Computed values

At the GGA-PBE level, a (110) slab of LiPtSc2 (space group Fm-3m, No. 225) (slab thickness = 4.7 Å) shows a mean nearest-neighbor separation of 2.703 Å, a height difference between the highest and lowest nuclei in the film of 2.686 Å and a shortest interatomic distance of 2.625 Å.
At the r2SCAN meta-GGA level, a (010) slab of CHf3NZr (space group Amm2, No. 38) (slab thickness = 7.5 Å) (remark: doubtful: it includes the strain energy of another functional's geometry) shows a surface energy per unit area of 2.3 J/m².
According to PW91, a (001) slab of oldhamite (calcium sulfide) (slab thickness = 8.5 Å) has a valence band maximum below the vacuum level of 4.9 eV.
At the GGA-PBEsol level, a sheet of Pb4Te3Se shows a mean nearest-neighbor separation of 2.942 Å, a separation of the outermost nuclei along the surface normal of 3.400 Å, a lattice parameter a of 9.018 Å, a lattice parameter b of 9.040 Å, an average distance from Se to its 5 nearest neighbors of 3.113 Å and an average distance from Te to its 5 nearest neighbors of 3.172 Å.
At the GGA-PBEsol level, a (11-20) slab of Ge2HfSn (space group R3m, No. 160) (slab thickness = 8.7 Å) (remark: doubtful: the cells may differ in a second way, such as a distortion that only some of them made, so their differences needn't come from the stated change) shows an E_vac − EF of 4.6 eV.
According to GGA-PBEsol, a (100) slab of hafnium oxide (space group Pca2_1, No. 29) (slab thickness = 5.2 Å) has a mean nearest-neighbor separation of 1.987 Å, a height difference between the highest and lowest nuclei in the film of 4.476 Å and a shortest interatomic distance of 1.982 Å.
According to DFT-LDA, a neutral Ge-on-Si antisite in SiGe (space group P3m1) (36-atom cell, Si-rich) (remark: doubtful) has a defect formation enthalpy ΔHf of -0.1 eV.
According to MACE-MPA-0 (machine-learned potential), a neutral titanium vacancy in titanium orthosilicate (space group I-4, No. 82) (24-atom cell, μi = μi(pure element)) has a defect formation enthalpy ΔHf of 17.0 eV.
At the r2SCAN meta-GGA level, the (111) surface of L12 TiPt3 (space group Pm-3m) (6.8 Å film) shows a surface energy per unit area of 2.0 J/m².
According to B3LYP, GeO8SiZr2 (space group I-4, No. 82) has a theoretical band gap Eg of 6.2 eV.
According to PET-MAD-S 1.6 (machine-learned potential), a (11-20) slab of Br4CaSr (space group R-3m, No. 166) (slab thickness = 7.8 Å) has a surface energy per unit area of 0.3 J/m².
According to PBE+D3, a (100) slab of AgAl3Cu2O6 (space group C2/m, No. 12) (slab thickness = 6.5 Å) has a valence band maximum below the vacuum level of 5.4 eV.
According to GGA-PBE, Cr3Fe2 (space group C2/m, No. 12) has a mean density of states in a window of roughly ±0.2 eV centred on EF of 0.938 states/eV per atom, a spin polarisation near the Fermi level of 23.67 % and a maximum site-projected spin moment of 1.770 μ_B.
At the GGA-PBEsol level, Heusler AlMn2V (space group Fm-3m, No. 225) (remark: doubtful) shows a mean density of states in a window of roughly ±0.4 eV centred on EF of 0.694 states/eV per atom and a maximum site-projected spin moment of 1.305 μ_B. As measured, it has an ordered moment of 1.5 μB (for Mn, give or take 0.3, by neutron diffraction).
According to r2SCAN meta-GGA, the (001) surface of rock-salt TiC (space group Fm-3m) (6.4 Å film) has a surface energy per unit area of 1.8 J/m². When TiC (Fm-3m) is measured, the mean surface energy is 1.19 J/m² (face).
At the MACE-MPA-0 (machine-learned potential) level, the (10-10) surface of TiCrC2 (space group R-3m) (5.1 Å film) shows a surface energy per unit area of 3.2 J/m².